DFT results

According to r²SCAN+rVV10, monoclinic Br2I4LiU (C2/m) has a volume of 37.6 Å³ per atom.
According to r2SCAN meta-GGA, tetragonal Nb4PdTa5 (P4/mmm) has a volume of 17.7 Å³ per atom.
At the r²SCAN+rVV10 level, monoclinic Cs2NpS6Y2 (C2/m) shows a volume of 31.0 Å³ per atom.
At the r2SCAN meta-GGA level, Sc2MnGeSi (C2/m) shows a volume of 17.5 Å³ per atom.
According to r2SCAN meta-GGA, hexagonal CsF5 (P63/mmc) has a volume of 19.6 Å³ per atom.
According to r2SCAN meta-GGA, tetragonal As3GePd4Sr2 (P-4m2) has a volume of 19.9 Å³ per atom.
At the r²SCAN+rVV10 level, hexagonal AuCs5P2 (P63/mmc) shows a volume of 39.4 Å³ per atom.
At the r2SCAN meta-GGA level, orthorhombic O4PtRh (Cmmm) shows a volume of 10.6 Å³ per atom.
According to r2SCAN meta-GGA, trigonal AlMg2Pd3 (P-3m1) has a volume of 15.1 Å³ per atom.
According to r2SCAN meta-GGA, tetragonal Ag8YZn4 (I4/mmm) has a volume of 17.2 Å³ per atom.
According to r²SCAN+rVV10, NaReBr6 (C2/m) has a volume of 29.1 Å³ per atom.
According to r²SCAN+rVV10, Ba2AlS4 (P21/m) has a volume of 26.4 Å³ per atom.
According to r2SCAN meta-GGA, SrMg6Ga2 (P4/mmm) has a volume of 23.5 Å³ per atom.
According to r2SCAN meta-GGA, C15 Zn2Zr (Fd-3m) has a volume of 16.6 Å³ per atom. Measurements on Zn2Zr (Fd-3m) find a volume of 16.86 Å³/atom (diffraction).
At the r2SCAN meta-GGA level, Ta2Tc (I4/mmm) shows a volume of 16.6 Å³ per atom.
At the r2SCAN meta-GGA level, GdCu2ScO4 (P-3m1) shows a volume of 14.4 Å³ per atom.